1. Cs3Sb2Br9 (space group P-3m1), gap: G0W0, wavelength: 589, thickness: 500: G₀W₀@r²SCAN calculated G0W0 band gap used for the scissor correction of the spectrum 3.14 eV; vs experiment: optical gap 2.5 eV (layered vacancy-ordered perovskite, powder, UV-vis reflectance)
2. chalcopyrite LiInSe2 (space group I-42d), gap: G0W0, wavelength: 589, thickness: 500: G₀W₀@r²SCAN calculated G0W0 band gap used for the scissor correction of the spectrum 3.12 eV; vs experiment: LiInSe2 (Pna21): band gap 2.86 eV